DFT results

Within r2SCAN+rVV10, trigonal ErScBi₂ (P3̄m1) is found to have a volume of 29 Å³/atom.
Within r²SCAN, triclinic Ca₃N₂₆ (P1̄) is found to have a volume of 18 Å³/atom.
Within r²SCAN, orthorhombic Ni₂RuIn₆Te (Fmm2) is found to have a volume of 20 Å³/atom.
BaLaNd2Au3 (Cmcm) was studied in r²SCAN, where its volume equals 32 Å³/atom.
Within r2SCAN+rVV10, monoclinic Ni₂Pt₄AgAu₃ (C2/m) is found to have a volume of 15 Å³/atom.
Experiment gives ZrO2 (P21/c) a volume of 11.73 Å³/atom (298 K, diffraction). rutile-type zirconia (P4₂/mnm) was studied in HSE06, where its volume equals 13 Å³/atom.
Within r2SCANh, rhombohedral Pb₂La₁₅Ga₂Al₁₃O₄₈ (R3) is found to have a volume of 11 Å³/atom.
tetragonal YAl₂ (yttrium dialuminide) (I4₁/amd) was studied in r²SCAN, where its volume equals 23 Å³/atom.
tetragonal Sc₂Ti₃CN₄ (I4/mmm) was studied in r²SCAN, where its volume equals 10 Å³/atom.
Within r2SCAN+rVV10, Tl2Pb2Te3 (R-3m) is found to have a volume of 34 Å³/atom.
Within r²SCAN, orthorhombic MoSi₂CN₃ (Pnma) is found to have a volume of 11 Å³/atom.
Within r²SCAN, HfZrN2 (P63/mmc) is found to have a volume of 12 Å³/atom.